Simulation summary

When Hf9In2Ga (P4/mmm) is calculated with r2SCAN meta-GGA, the unscreened plasma energy of the conduction electrons is 3.36 eV, the lowest bare plasma energy over all polarisations is 3.27 eV, the first (lowest) plasmon energy is 14.73 eV, the Q_LSP (−ε′/ε″) at 633 nm is 0.35, the solar absorptance of an opaque sample is 38 % and the VLT (10 nm film) is 22 %.
We ran r2SCAN+rVV10 shifted to the HSE06 gap on AgBeCl4 (I-4) and found that its computed E_onset − Eg is 0.24 eV, its lowest photon energy with direct absorption coefficient α_dir ≥ 10 μm⁻¹ is 1.58 eV, its direct-transition absorption coefficient α(589 nm) is 12 per μm and its maximum theoretical PV efficiency for a 0.5-micrometer-thick absorber (direct absorption only) is 20.3 %.
We ran r2SCAN+rVV10 on Rb2Re3Se6 (C2/c) and found that its cell volume per atom is 25 Å3/atom.
Experimentally, C2H8NNaO6P2 (P-1) has a volume of 9.62 Å³/atom (298 K, diffraction). When C2H8NNaO6P2 (P-1) is calculated with r2SCAN+rVV10, the cell volume per atom is 9 Å3/atom.
When C13H9NO2 (P21) is calculated with r2SCAN+rVV10, the average Bader charge of C is 0.18 e, the average Bader charge of H is 0.16 e, the average Bader charge of O is -1.21 e and the average Bader charge of N is -1.31 e.
When TlSbCl6 (C2/c) is calculated with r2SCAN+rVV10, the 3p-projected electron count per Cl site in the occupied bands is 5.4 and the occupied Cl 3p band center relative to the valence band maximum is -1.43 eV.
When MgPd5Au2 (Pbam) is calculated with r2SCAN meta-GGA, the orbital-resolved DOS at EF for Pd 4d (eV⁻¹ per Pd atom) is 0.79 and the orbital-resolved DOS at EF for Au 5d (eV⁻¹ per Au atom) is 0.13.
When K3Cr2Cl7 (I4/mmm) is calculated with r2SCAN+U+rVV10, the density of states at the Fermi energy is 0.16 per eV per atom.